Relaxed structures from a DFT study of Pt on Nb's site in LiNbO3 (R3c)

They can include metastable forms and reference structures, such as a clean host or a free molecule. Learned potentials proposed many of the starting structures, and made any amorphous part.

A periodic cell (Li38Nb37O114Pt, charge +5), relaxed in r2SCAN with forces of up to 0.20 eV/Å left:
190
Lattice="7.7065 10.3818 4.6279 12.8441 -1.4831 -4.6279 -5.1376 11.8649 -4.6279" pbc="T T T"
O 8.391 9 -7.591
O 6.166 10.481 -7.589
O 8.562 11.666 -7.589
Li 10.338 8.839 -6.975
Li 5.054 8.873 -6.975
Li 7.73 13.431 -6.975
Pt 7.704 10.381 -6.442
Nb 10.297 5.928 -6.255
Nb 2.556 10.362 -6.255
Nb 10.268 14.852 -6.254
O 9.277 4.6 -5.356
O 4.507 7.501 -5.366
O 9.58 7.546 -5.435
O 11.803 9.049 -5.365
O 6.853 9.086 -5.395
O -0.882 10.211 -5.351
O 4.314 10.179 -5.435
O 9.254 10.293 -5.398
O 7.01 11.771 -5.398
O 1.918 11.912 -5.356
O 9.228 13.422 -5.433
O 6.813 14.595 -5.364
O 11.928 14.631 -5.356
O 11.853 17.905 -5.352
O 12.15 3.026 -5.35
O 6.828 5.74 -5.347
O 11.94 5.776 -5.336
O 1.602 9.017 -5.335
O 12.166 11.939 -5.346
O 4.128 13.463 -5.346
O 9.577 16.349 -5.333
Li 10.277 3.038 -4.643
Li 2.56 7.378 -4.623
Li 7.756 7.372 -4.609
Li 12.88 7.425 -4.623
Li 0.067 11.827 -4.645
Li 5.074 11.842 -4.608
Li 10.288 11.929 -4.607
Li 7.679 16.342 -4.622
Li 12.783 16.277 -4.644
Nb 10.2 0.103 -4.024
Nb -2.44 13.359 -4.024
Nb 15.361 17.682 -4.022
Nb 7.726 4.451 -3.924
Nb 12.832 4.457 -3.907
Nb 0.014 8.903 -3.907
Nb 5.072 8.881 -3.93
Nb 10.321 8.851 -3.929
Nb 2.56 13.329 -3.923
Nb 7.722 13.412 -3.93
Nb 12.832 13.363 -3.924
Nb 10.272 17.782 -3.907
O 8.619 -0.196 -3.052
O 8.724 3.068 -3.052
O 13.842 3.097 -3.051
O 8.396 5.988 -3.055
O 6.138 7.557 -3.091
O -1.67 8.71 -3.052
O 8.566 8.732 -3.14
O 10.939 10.435 -3.091
O 5.845 10.462 -3.137
O 3.558 11.982 -3.055
O 8.706 11.954 -3.138
O 0.865 13.157 -3.052
O 6.043 13.155 -3.09
O 11.166 13.176 -3.054
O -1.911 14.879 -3.051
O 13.532 14.918 -3.053
O 16.41 16.46 -3.051
O 10.946 19.337 -3.052
O 5.811 1.537 -3.047
O 11.001 1.47 -2.981
O 3.554 3.086 -3.028
O 11.161 4.239 -3.029
O 6.035 4.267 -3.029
O 3.244 6.004 -3.048
O 13.512 5.993 -3.029
O 1.003 7.548 -3.028
O 11.235 7.514 -3.023
O 13.728 8.707 -3.047
O 3.46 8.76 -3.022
O 16.101 10.433 -3.028
O 0.661 10.459 -3.028
O -1.658 11.982 -2.981
O 13.839 11.991 -3.029
O 16.313 13.163 -3.045
O 3.246 14.888 -3.031
O 8.426 14.87 -3.021
O 0.995 16.445 -3.046
O 6.148 16.436 -3.049
O 11.299 16.446 -3.029
O 3.464 17.626 -3.027
O 8.604 17.604 -3.028
O 13.777 17.69 -2.981
Li 7.705 10.382 -2.359
Li 7.695 1.471 -2.302
Li 0.006 5.931 -2.31
Li 10.268 5.915 -2.272
Li 15.41 5.938 -2.311
Li 5.131 5.956 -2.32
Li 2.56 10.397 -2.271
Li 12.828 10.363 -2.321
Li -0.002 14.844 -2.301
Li 5.16 14.827 -2.321
Li 10.295 14.832 -2.272
Li 15.426 14.826 -2.303
Li 7.705 19.275 -2.311
Nb -0.011 2.978 -1.609
Nb 5.169 3.017 -1.643
Nb 10.241 2.966 -1.596
Nb 2.554 7.396 -1.58
Nb 7.691 7.427 -1.619
Nb 12.867 7.409 -1.581
Nb 17.973 7.397 -1.61
Nb 10.271 11.842 -1.619
Nb 0.018 11.892 -1.595
Nb 5.157 11.872 -1.619
Nb 15.353 11.863 -1.642
Nb 2.598 16.262 -1.641
Nb 7.699 16.334 -1.581
Nb 12.86 16.282 -1.596
Nb 5.158 20.764 -1.61
O 7.016 8.967 -0.757
O 9.276 10.488 -0.758
O 6.827 11.687 -0.757
O 1.86 0.054 -0.695
O 4.157 1.571 -0.709
O 1.647 2.767 -0.695
O 6.804 2.778 -0.727
O 4.447 4.491 -0.716
O 9.592 4.495 -0.706
O 1.558 6.049 -0.718
O 6.695 6.067 -0.745
O 11.841 6.061 -0.722
O 4.242 7.232 -0.72
O 9.365 7.234 -0.742
O 14.534 7.222 -0.719
O 17.331 8.939 -0.694
O 1.899 8.96 -0.721
O 12.167 8.954 -0.719
O 4.152 10.52 -0.742
O 14.438 10.501 -0.717
O 19.573 10.481 -0.695
O 1.667 11.692 -0.707
O 11.948 11.661 -0.747
O 17.111 11.712 -0.709
O 4.475 13.415 -0.744
O 9.604 13.389 -0.738
O 14.743 13.399 -0.725
O 1.575 14.965 -0.725
O 6.713 14.958 -0.717
O 11.862 14.957 -0.707
O 4.237 16.147 -0.718
O 9.381 16.122 -0.723
O 1.854 17.861 -0.71
O 7.029 17.871 -0.717
O 4.144 19.437 -0.694
O 1.686 20.607 -0.694
Li 2.543 4.459 0.007
Li 7.695 4.464 0.003
Li 5.141 8.911 -0.006
Li 10.262 8.895 -0.005
Li 15.416 8.87 0.006
Li 2.588 13.348 0.001
Li 7.716 13.336 -0.003
Li 12.835 13.327 0
Li 5.158 17.812 0.007
Nb 5.142 5.94 0.711
Nb 10.278 5.939 0.717
Nb 2.572 10.373 0.718
Nb 7.705 10.379 0.699
Nb 12.832 10.38 0.71
Nb 5.143 14.819 0.711
Nb 10.265 14.83 0.718
O 3.456 5.741 1.602
O 5.832 7.467 1.605
O 10.953 7.479 1.603
O 3.57 9.021 1.604
O 8.711 9.033 1.585
O 13.852 9.022 1.601
O 6.036 10.185 1.585
O 11.167 10.215 1.606
O 8.371 11.925 1.584
O 6.12 13.461 1.606
O 8.596 14.645 1.605
O 5.812 16.384 1.598
Li 7.726 7.437 2.26
Li 5.146 11.835 2.258
Li 10.246 11.87 2.256
Li 7.708 10.379 4.405

A periodic cell (Li38Nb37O114Pt, charge +4, atomic moments summing to 0.9 μB), relaxed in r2SCAN with forces of up to 0.13 eV/Å left:
190
Lattice="7.7065 10.3818 4.6279 12.8441 -1.4831 -4.6279 -5.1376 11.8649 -4.6279" pbc="T T T"
O 8.408 8.987 -7.627
O 6.168 10.461 -7.617
O 8.553 11.679 -7.642
Li 10.342 8.819 -6.986
Li 5.034 8.867 -6.986
Li 7.75 13.417 -6.974
Pt 7.708 10.372 -6.473
Nb 10.298 5.922 -6.246
Nb 2.563 10.364 -6.243
Nb 10.271 14.842 -6.244
O 12.152 3.024 -5.352
O 9.279 4.592 -5.351
O 6.832 5.735 -5.35
O 4.522 7.507 -5.367
O 9.605 7.524 -5.411
O 6.863 9.047 -5.383
O 11.796 9.047 -5.367
O -0.88 10.209 -5.352
O 4.301 10.175 -5.409
O 9.262 10.3 -5.414
O 6.996 11.764 -5.407
O 1.91 11.914 -5.356
O 9.241 13.446 -5.406
O 6.82 14.595 -5.364
O 11.94 14.64 -5.354
O 11.949 5.767 -5.338
O 1.6 9.012 -5.339
O 12.165 11.94 -5.348
O 4.134 13.459 -5.344
O 9.581 16.357 -5.341
O 11.857 17.905 -5.349
Li 10.28 3.036 -4.643
Li 2.564 7.38 -4.62
Li 7.766 7.356 -4.611
Li 12.886 7.414 -4.627
Li 0.052 11.836 -4.647
Li 5.073 11.836 -4.577
Li 10.291 11.946 -4.586
Li 7.683 16.347 -4.629
Li 12.802 16.288 -4.637
Nb 10.202 0.1 -4.027
Nb -2.481 13.357 -3.993
Nb 15.374 17.698 -3.998
Nb 7.722 4.441 -3.918
Nb 12.837 4.451 -3.91
Nb 10.33 8.832 -3.918
Nb 0.014 8.903 -3.91
Nb 5.078 8.897 -3.905
Nb 2.558 13.334 -3.92
Nb 7.726 13.426 -3.916
Nb 12.841 13.367 -3.926
Nb 10.274 17.775 -3.91
O 8.725 3.062 -3.051
O 3.247 6.003 -3.051
O 8.401 5.986 -3.059
O 6.139 7.552 -3.086
O 8.569 8.735 -3.147
O 13.723 8.701 -3.051
O 10.938 10.432 -3.092
O 5.83 10.457 -3.096
O 8.699 11.961 -3.137
O 0.863 13.159 -3.05
O 6.045 13.153 -3.084
O 10.937 19.338 -3.05
O 8.623 -0.198 -3.045
O 5.811 1.538 -3.05
O 11.006 1.455 -2.976
O 3.556 3.085 -3.033
O 13.852 3.096 -3.048
O 11.166 4.231 -3.032
O 6.039 4.263 -3.027
O 13.519 5.99 -3.032
O 1 7.542 -3.031
O 11.241 7.496 -3.019
O -1.668 8.7 -3.05
O 3.451 8.749 -3.022
O 16.099 10.433 -3.03
O 0.658 10.457 -3.027
O -1.663 11.982 -2.981
O 3.551 11.983 -3.046
O 13.838 11.989 -3.029
O 11.173 13.178 -3.049
O 16.31 13.161 -3.044
O -1.901 14.88 -3.046
O 3.245 14.887 -3.031
O 8.434 14.88 -3.013
O 13.538 14.911 -3.049
O 0.998 16.443 -3.048
O 6.15 16.434 -3.049
O 11.294 16.442 -3.025
O 16.408 16.451 -3.041
O 3.466 17.623 -3.036
O 8.601 17.605 -3.034
O 13.768 17.673 -3.001
Li 7.707 10.385 -2.357
Li 7.692 1.47 -2.301
Li 0.005 5.928 -2.312
Li 10.27 5.9 -2.27
Li 15.417 5.932 -2.311
Li 5.134 5.951 -2.322
Li 2.553 10.392 -2.27
Li 12.823 10.36 -2.325
Li 0.002 14.849 -2.306
Li 5.158 14.822 -2.319
Li 10.302 14.835 -2.264
Li 15.431 14.822 -2.299
Li 7.706 19.279 -2.313
Nb -0.009 2.973 -1.609
Nb 5.155 2.996 -1.628
Nb 10.248 2.959 -1.596
Nb 2.557 7.394 -1.587
Nb 7.693 7.422 -1.623
Nb 12.875 7.405 -1.584
Nb 17.985 7.393 -1.608
Nb 10.276 11.845 -1.622
Nb 0.012 11.892 -1.598
Nb 5.153 11.865 -1.61
Nb 15.356 11.862 -1.644
Nb 2.595 16.278 -1.633
Nb 7.698 16.338 -1.581
Nb 12.867 16.291 -1.595
Nb 5.155 20.768 -1.607
O 7.024 8.963 -0.756
O 9.277 10.495 -0.756
O 1.882 0.064 -0.728
O 4.151 1.582 -0.7
O 1.65 2.78 -0.698
O 6.808 2.779 -0.73
O 4.449 4.494 -0.721
O 9.596 4.488 -0.711
O 1.564 6.043 -0.719
O 6.703 6.068 -0.749
O 11.847 6.053 -0.728
O 4.243 7.232 -0.727
O 9.372 7.229 -0.747
O 14.537 7.225 -0.719
O 17.326 8.935 -0.695
O 1.896 8.957 -0.725
O 12.171 8.951 -0.73
O 4.143 10.518 -0.73
O 14.439 10.498 -0.722
O 19.565 10.483 -0.712
O 1.658 11.688 -0.705
O 6.823 11.689 -0.746
O 11.948 11.665 -0.75
O 17.109 11.712 -0.706
O 4.472 13.416 -0.745
O 9.608 13.395 -0.744
O 14.74 13.397 -0.727
O 1.577 14.961 -0.727
O 6.716 14.958 -0.722
O 11.864 14.964 -0.708
O 4.241 16.149 -0.72
O 9.383 16.131 -0.722
O 1.867 17.859 -0.709
O 7.024 17.872 -0.72
O 4.151 19.43 -0.695
O 1.687 20.599 -0.704
Li 2.55 4.456 0.012
Li 7.696 4.463 0.003
Li 5.145 8.907 -0.004
Li 10.267 8.894 -0.007
Li 15.418 8.869 0.015
Li 2.589 13.347 -0.003
Li 7.719 13.337 -0.002
Li 12.834 13.329 0.006
Li 5.155 17.811 0.013
Nb 5.138 5.937 0.709
Nb 10.283 5.941 0.714
Nb 2.573 10.368 0.718
Nb 7.709 10.377 0.701
Nb 12.837 10.374 0.709
Nb 5.142 14.82 0.708
Nb 10.265 14.828 0.715
O 3.462 5.746 1.595
O 5.831 7.468 1.598
O 10.962 7.475 1.593
O 3.565 9.016 1.6
O 8.711 9.023 1.579
O 13.848 9.022 1.599
O 6.035 10.185 1.581
O 11.17 10.209 1.59
O 8.379 11.922 1.583
O 6.122 13.463 1.598
O 8.597 14.647 1.596
O 5.815 16.375 1.595
Li 7.726 7.429 2.266
Li 5.146 11.837 2.252
Li 10.254 11.861 2.266
Li 7.723 10.381 4.448

A periodic cell (Li38Nb37O114Pt, charge -4, atomic moments summing to 2.9 μB), relaxed in r2SCAN:
190
Lattice="7.7065 10.3818 4.6279 12.8441 -1.4831 -4.6279 -5.1376 11.8649 -4.6279" pbc="T T T"
Li 7.715 10.381 -9.185
O 8.463 8.888 -7.734
O 6.049 10.477 -7.723
O 8.635 11.764 -7.736
Li 5.209 8.9 -6.913
Li 10.25 8.944 -6.928
Li 7.691 13.283 -6.916
Pt 7.715 10.378 -6.378
Nb 10.276 5.933 -6.262
Nb 2.585 10.389 -6.254
Nb 10.295 14.834 -6.266
O 12.173 3.01 -5.381
O 9.273 4.559 -5.38
O 6.798 5.745 -5.379
O 11.946 5.743 -5.38
O 4.406 7.439 -5.358
O 1.585 9.026 -5.381
O 11.924 8.986 -5.352
O -0.89 10.204 -5.385
O 1.885 11.93 -5.375
O 12.188 11.903 -5.383
O 4.155 13.485 -5.382
O 9.317 13.49 -5.353
O 11.974 14.648 -5.373
O 6.818 14.721 -5.354
O 9.61 16.367 -5.382
O 11.86 17.927 -5.38
O 9.593 7.438 -5.346
O 6.63 8.899 -5.314
O 4.227 10.219 -5.344
O 9.534 10.188 -5.319
O 6.974 12.058 -5.314
Li 7.708 7.411 -4.662
Li 5.152 11.869 -4.662
Li 10.285 11.868 -4.667
Li 10.302 2.968 -4.636
Li 2.586 7.442 -4.606
Li 12.826 7.394 -4.606
Li 0.012 11.847 -4.625
Li 7.746 16.292 -4.604
Li 12.831 16.327 -4.629
Nb 7.711 4.442 -3.953
Nb 12.89 4.425 -3.977
Nb -0.01 8.856 -3.97
Nb 5.262 8.897 -3.989
Nb 10.222 8.992 -4.007
Nb 7.663 13.246 -3.997
Nb 2.591 13.351 -3.951
Nb 10.269 17.839 -3.972
Nb 10.268 -0.001 -3.928
Nb 12.854 13.34 -3.948
Nb -2.544 13.354 -3.93
Nb 15.422 17.781 -3.931
O 8.567 -0.155 -3.055
O 5.852 1.531 -3.057
O 3.569 3.064 -3.067
O 8.7 3.081 -3.074
O 13.854 3.064 -3.065
O 6.02 4.26 -3.076
O 11.185 4.269 -3.079
O 13.546 5.97 -3.069
O 0.975 7.517 -3.066
O 11.323 7.537 -3.061
O -1.687 8.715 -3.069
O 3.445 8.671 -3.071
O 0.687 10.42 -3.083
O 16.113 10.443 -3.068
O -1.552 11.967 -3.051
O 3.571 11.986 -3.064
O 13.841 11.965 -3.068
O 0.918 13.171 -3.071
O 11.183 13.172 -3.064
O 16.299 13.179 -3.059
O -1.831 14.89 -3.056
O 3.275 14.892 -3.069
O 8.371 14.935 -3.068
O 13.54 14.871 -3.066
O 1.001 16.401 -3.053
O 11.27 16.445 -3.083
O 16.405 16.39 -3.066
O 3.456 17.623 -3.062
O 8.61 17.637 -3.068
O 10.974 19.353 -3.059
O 10.968 1.548 -3.038
O 3.267 5.949 -3.038
O 8.39 5.956 -3.038
O 6.11 7.502 -2.988
O 8.583 8.718 -3.028
O 13.774 8.739 -3.038
O 10.991 10.435 -2.973
O 5.836 10.454 -3.032
O 8.721 11.984 -3.028
O 6.027 13.206 -2.991
O 6.103 16.445 -3.034
O 13.731 17.613 -3.049
Li 10.291 5.95 -2.366
Li 2.599 10.353 -2.367
Li 10.254 14.825 -2.37
Li 7.726 1.494 -2.318
Li 0.025 5.916 -2.307
Li 5.152 5.915 -2.296
Li 15.419 5.938 -2.323
Li 7.72 10.386 -2.33
Li 12.856 10.371 -2.301
Li 0.021 14.807 -2.315
Li 5.144 14.835 -2.301
Li 15.406 14.829 -2.312
Li 7.708 19.256 -2.313
Nb 7.728 7.424 -1.65
Nb 12.776 7.407 -1.672
Nb 2.623 7.467 -1.668
Nb 7.751 16.245 -1.668
Nb 0.039 2.926 -1.636
Nb 5.147 2.963 -1.63
Nb 10.313 2.986 -1.64
Nb 17.997 7.447 -1.626
Nb 0.015 11.825 -1.639
Nb 10.301 11.85 -1.624
Nb 5.155 11.872 -1.626
Nb 15.415 11.86 -1.631
Nb 2.577 16.308 -1.628
Nb 12.817 16.326 -1.636
Nb 5.131 20.754 -1.623
O 4.175 1.584 -0.767
O 1.716 2.803 -0.758
O 9.582 4.518 -0.755
O 1.574 6.07 -0.769
O 14.515 7.219 -0.768
O 1.71 11.685 -0.763
O 17.087 11.706 -0.758
O 14.71 13.39 -0.754
O 11.854 14.931 -0.759
O 4.257 16.132 -0.752
O 1.874 17.836 -0.762
O 7.052 17.853 -0.774
O 4.155 19.367 -0.77
O 1.898 0.051 -0.745
O 6.827 2.802 -0.749
O 4.453 4.492 -0.75
O 6.694 6.031 -0.723
O 11.863 6.031 -0.731
O 4.244 7.235 -0.717
O 9.399 7.242 -0.745
O 7.012 8.939 -0.674
O 1.884 8.961 -0.74
O 12.171 8.953 -0.73
O 17.266 8.965 -0.746
O 4.166 10.497 -0.746
O 9.303 10.517 -0.703
O 14.428 10.49 -0.749
O 19.555 10.512 -0.724
O 6.825 11.692 -0.728
O 11.98 11.707 -0.724
O 4.44 13.405 -0.731
O 9.593 13.408 -0.748
O 1.599 14.932 -0.748
O 6.722 14.948 -0.727
O 9.404 16.147 -0.734
O 1.686 20.582 -0.743
Li 2.591 4.48 -0.023
Li 7.714 4.458 -0.024
Li 5.136 8.895 0.012
Li 10.288 8.89 0.003
Li 15.391 8.887 -0.028
Li 2.576 13.334 -0.008
Li 7.726 13.335 0.002
Li 12.851 13.353 -0.002
Li 5.168 17.776 -0.033
Nb 5.188 5.929 0.688
Nb 10.276 5.927 0.682
Nb 7.696 10.339 0.661
Nb 2.578 10.381 0.68
Nb 12.852 10.378 0.695
Nb 5.142 14.819 0.696
Nb 10.284 14.815 0.679
O 3.477 5.748 1.556
O 5.838 7.463 1.59
O 10.969 7.473 1.555
O 3.574 9.014 1.555
O 8.724 9.008 1.569
O 13.829 9.005 1.568
O 6.015 10.22 1.603
O 11.178 10.209 1.573
O 8.377 11.917 1.612
O 6.121 13.461 1.577
O 8.603 14.648 1.559
O 5.835 16.357 1.567
Li 7.717 7.412 2.318
Li 5.14 11.869 2.328
Li 10.276 11.855 2.313

A periodic cell (Li16Nb15O48Pt, charge +5), relaxed in r2SCAN with forces of up to 0.19 eV/Å left:
80
Lattice="-5.1376 -8.8986 0 -10.2753 0 0 -5.1376 -2.9662 -9.2559" pbc="T T T"
Li -12.842 -7.372 -9.231
Li -10.216 -3.028 -9.229
Nb -18.014 -10.561 -8.652
Nb -12.863 -10.323 -8.603
Nb -15.374 -5.988 -8.607
Nb -10.299 -5.98 -8.531
O -17.14 -9.018 -7.664
O -14.423 -7.315 -7.673
O -11.981 -6.18 -7.664
O -6.828 -6.235 -7.749
Li -7.702 -4.489 -7.703
O -14.475 -10.692 -7.648
O -9.39 -10.53 -7.606
O -12.165 -8.904 -7.59
O -9.254 -7.25 -7.557
O -14.745 -4.368 -7.63
O -9.628 -4.439 -7.622
O -11.917 -2.913 -7.631
O -6.656 -2.852 -7.626
Li -15.236 -9.03 -6.921
Li -10.291 -8.834 -6.914
Li -12.829 -4.554 -6.942
Nb -7.527 -7.731 -6.508
Pt -5.117 -2.936 -6.439
Nb -12.882 -7.405 -6.214
Nb -10.317 -3.028 -6.236
O -7.118 -4.833 -5.767
O -16.075 -10.363 -5.375
O -10.955 -10.416 -5.428
O -13.883 -8.776 -5.36
O -8.71 -8.716 -5.367
O -13.586 -5.85 -5.367
O -13.845 -3.076 -5.357
O -16.352 -7.568 -5.323
O -11.21 -7.626 -5.311
O -11.363 -4.354 -5.347
O -5.976 -4.293 -5.295
O -8.66 -3.241 -5.209
Li -12.88 -10.347 -4.656
Li -7.703 -10.347 -4.638
Li -15.381 -6.067 -4.489
Li -10.546 -5.959 -4.497
Nb -15.415 -8.924 -3.91
Nb -10.249 -8.856 -3.941
Nb -12.888 -4.484 -3.894
Nb -7.789 -4.381 -3.71
O -11.944 -9.14 -3.068
O -6.835 -9.134 -3.063
O -6.778 -5.83 -3.083
O -4.167 -1.424 -3.144
O -14.765 -7.383 -3.008
O -9.594 -7.357 -3.016
O -11.901 -5.839 -2.994
O -9.476 -4.693 -3.013
O -4.296 -4.676 -3.027
O -12.198 -2.95 -3.04
O -6.949 -2.914 -2.965
O -9.28 -1.392 -3.048
Li -12.878 -7.468 -2.437
Li -7.668 -7.464 -2.38
Li -10.322 -2.964 -2.346
Li -5.085 -2.99 -2.281
Nb -2.606 -1.493 -1.652
Nb -10.329 -5.992 -1.554
Nb -5.138 -5.938 -1.575
Nb -7.674 -1.477 -1.625
O -8.384 -8.88 -0.708
O -13.601 -8.843 -0.744
O -11.296 -7.383 -0.702
O -6.181 -7.311 -0.743
O -8.641 -6.098 -0.652
O -10.965 -4.421 -0.712
O -5.848 -4.414 -0.699
O -8.733 -2.836 -0.74
O -3.63 -2.832 -0.732
O -11.255 -1.686 -0.656
O -6.083 -1.652 -0.659
O -13.782 -6.118 -0.626
Li -15.497 -8.918 -0.227
Li -12.871 -4.397 -0.201

A periodic cell (Li38Nb37O114Pt, charge +5), relaxed in r2SCAN with forces of up to 0.10 eV/Å left:
190
Lattice="7.7065 10.3818 4.6279 12.8441 -1.4831 -4.6279 -5.1376 11.8649 -4.6279" pbc="T T T"
O 8.386 8.99 -7.67
O 6.193 10.502 -7.682
O 8.6 11.709 -7.663
Li 10.284 8.87 -6.974
Li 7.747 13.398 -6.941
Pt 7.739 10.413 -6.494
Nb 2.527 10.328 -6.274
Nb 10.304 5.943 -6.227
Nb 10.308 14.832 -6.244
O 5.705 8.538 -5.821
O 7.033 11.816 -5.453
O 12.159 3.035 -5.36
O 9.262 4.596 -5.376
O 6.797 5.796 -5.361
O 9.566 7.523 -5.408
O 6.884 9.032 -5.361
O 11.804 9.038 -5.384
O -0.881 10.201 -5.373
O 9.301 10.266 -5.421
O 1.932 11.885 -5.363
O 12.124 11.898 -5.411
O 4.138 13.463 -5.372
O 9.273 13.471 -5.395
O 6.816 14.611 -5.366
O 11.946 5.775 -5.332
O 1.588 8.976 -5.347
O 4.234 10.155 -5.268
O 11.974 14.657 -5.332
O 9.624 16.358 -5.319
O 11.863 17.943 -5.328
Li 12.862 16.343 -4.865
Li 10.278 3.03 -4.652
Li 0.036 11.857 -4.676
Li 10.205 11.867 -4.686
Li 12.858 7.421 -4.597
Li 5.13 11.915 -4.624
Li 7.692 16.328 -4.649
Li 2.3 7.348 -4.464
Li 7.772 7.294 -4.519
Nb 12.781 13.154 -4.071
Nb 10.247 0.098 -3.996
Nb -2.486 13.362 -3.974
Nb 15.454 17.71 -4.034
Nb 7.707 4.435 -3.929
Nb 12.842 4.437 -3.899
Nb -0.04 8.883 -3.938
Nb 10.268 8.863 -3.925
Nb 2.583 13.324 -3.933
Nb 7.727 13.399 -3.947
Nb 10.255 17.765 -3.915
Nb 5.066 9.021 -3.747
O 5.819 1.528 -3.053
O 3.573 3.098 -3.062
O 8.711 3.076 -3.062
O 6.028 4.256 -3.054
O 8.368 5.99 -3.065
O 3.234 6.051 -3.102
O 6.071 7.55 -3.141
O -1.698 8.731 -3.05
O 8.568 8.707 -3.083
O 13.737 8.705 -3.05
O 0.684 10.442 -3.055
O 10.938 10.446 -3.105
O 13.84 11.938 -3.062
O -1.611 11.967 -3.053
O 3.593 11.969 -3.063
O 8.713 11.954 -3.148
O 0.892 13.144 -3.072
O 6.046 13.139 -3.089
O 11.192 13.191 -3.065
O 13.689 14.732 -3.082
O 1.005 16.443 -3.065
O 6.148 16.421 -3.059
O 16.414 16.438 -3.054
O 13.732 17.52 -3.124
O 3.469 17.605 -3.052
Li 12.868 19.258 -3.137
O 8.658 -0.222 -3.021
O 11.004 1.504 -3.003
O 13.854 3.098 -3.028
O 11.157 4.247 -3.046
O 13.521 5.984 -3.029
O 0.959 7.548 -3.03
O 11.243 7.538 -3.041
O 3.392 8.742 -3.028
O 16.11 10.423 -3.033
O 5.911 10.477 -3.009
O 16.33 13.13 -3.049
O -1.862 14.889 -3.043
O 3.267 14.875 -3.049
O 8.415 14.869 -3.028
O 8.591 17.61 -3.038
O 10.97 19.321 -3.03
O 11.305 16.493 -2.927
Li 5.124 5.941 -2.355
Li 0.042 14.829 -2.405
Li 7.714 1.464 -2.303
Li -0.003 5.919 -2.303
Li 10.266 5.922 -2.305
Li 15.418 5.928 -2.308
Li 12.817 10.329 -2.317
Li 2.562 10.405 -2.27
Li 7.766 10.393 -2.295
Li 5.162 14.826 -2.339
Li 10.271 14.844 -2.267
Li 15.595 14.752 -2.317
Li 7.685 19.27 -2.326
Nb 13.025 15.981 -1.895
Nb 0.035 11.781 -1.675
Nb 0.009 2.984 -1.611
Nb 5.157 2.994 -1.625
Nb 10.257 2.978 -1.606
Nb 2.542 7.388 -1.562
Nb 7.704 7.427 -1.611
Nb 12.863 7.404 -1.596
Nb 17.979 7.419 -1.645
Nb 5.149 11.921 -1.573
Nb 10.284 11.853 -1.639
Nb 15.377 11.853 -1.637
Nb 2.606 16.259 -1.648
Nb 7.684 16.316 -1.605
Nb 5.159 20.796 -1.64
O 6.685 6.065 -0.771
O 7.013 8.967 -0.753
O 9.274 10.513 -0.764
O 19.555 10.506 -0.756
O 11.953 11.665 -0.755
O 9.628 13.412 -0.765
O 14.732 13.405 -0.755
O 1.578 14.928 -0.773
O 1.912 17.861 -0.755
O 1.889 0.064 -0.744
O 4.15 1.599 -0.727
O 1.663 2.783 -0.698
O 6.812 2.77 -0.735
O 4.448 4.504 -0.737
O 9.589 4.502 -0.73
O 1.562 6.026 -0.718
O 11.839 6.054 -0.739
O 9.357 7.234 -0.733
O 14.523 7.225 -0.7
O 4.233 7.25 -0.731
O 17.328 8.921 -0.676
O 1.881 8.956 -0.726
O 12.173 8.955 -0.739
O 4.15 10.524 -0.749
O 14.441 10.492 -0.716
O 1.661 11.684 -0.73
O 6.821 11.724 -0.719
O 17.093 11.698 -0.713
O 4.445 13.447 -0.738
O 6.71 14.944 -0.734
O 11.882 14.999 -0.749
O 4.247 16.147 -0.724
O 9.367 16.131 -0.742
O 7.013 17.86 -0.722
O 4.148 19.422 -0.726
O 1.649 20.613 -0.67
Li 2.567 4.446 0.016
Li 7.696 4.462 -0.019
Li 5.144 8.915 0
Li 10.272 8.897 -0.026
Li 15.428 8.88 -0.006
Li 2.603 13.35 0.002
Li 12.832 13.33 0.025
Li 7.738 13.351 0.005
Li 5.15 17.79 -0.005
Nb 5.149 5.936 0.693
Nb 10.286 5.932 0.709
Nb 2.571 10.373 0.711
Nb 7.712 10.393 0.699
Nb 12.847 10.384 0.689
Nb 5.163 14.839 0.716
Nb 10.285 14.836 0.69
O 3.477 5.754 1.598
O 5.838 7.465 1.594
O 10.958 7.47 1.579
O 3.565 9.012 1.583
O 8.705 9.027 1.576
O 13.849 9.013 1.599
O 6.035 10.205 1.578
O 11.172 10.204 1.577
O 8.397 11.923 1.583
O 6.144 13.479 1.584
O 8.621 14.648 1.577
O 5.816 16.397 1.597
Li 7.732 7.404 2.235
Li 5.168 11.87 2.269
Li 10.275 11.882 2.263
Li 7.721 10.416 4.448
